Computed values

* orthorhombic calcium metaplumbate (Pnma): MACE-MPA-0 (machine-learned potential) volume 14.1 Å³ per atom
* trigonal Pt₂AgSe₃ (P3̄m1): DFT-PBEsol volume 19.9 Å³ per atom
* monoclinic La₃Y₅Bi₄As₂Te₂ (Cm): MACE-MPA-0 (machine-learned potential) volume 31.2 Å³ per atom
* monoclinic Na₂CuF₄ (P2₁/c): CHGNet 0.3.0 (machine-learned potential) volume 12.8 Å³ per atom [experiment: volume = 12.26 Å³/atom (diffraction)]
* monoclinic HfTiSe₄ (Pc): SevenNet-l3i5+D3(BJ) (machine-learned potential) volume 21.0 Å³ per atom
* monoclinic PtTe₅ (P2/m): DFT-PBEsol volume 28.3 Å³ per atom
* monoclinic Ba₃Hf₃As₅P (Cm): HISS volume 26.2 Å³ per atom
* monoclinic bismuth vanadate (C2): MACE-MPA-0 (machine-learned potential) volume 16.5 Å³ per atom [experiment: BiVO4 (Pbcn): volume = 13.51 Å³/atom (diffraction)]
* InGa3AsSb3 (Pmm2): PET-OMAD-S (machine-learned potential) volume 28.4 Å³ per atom
* cubic niobium monoboride (Fm3̄m): PET-OMat-S (machine-learned potential) volume 12.4 Å³ per atom [experiment: NbB (Cmcm): volume = 11.39 Å³/atom (diffraction)]
* Hf2NbB6 (P6/mmm): DFT-r2SCAN volume 9.6 Å³ per atom
* monoclinic CsRbNa₂Cu₂P₂ (Pm): DFT (LDA) volume 25.1 Å³ per atom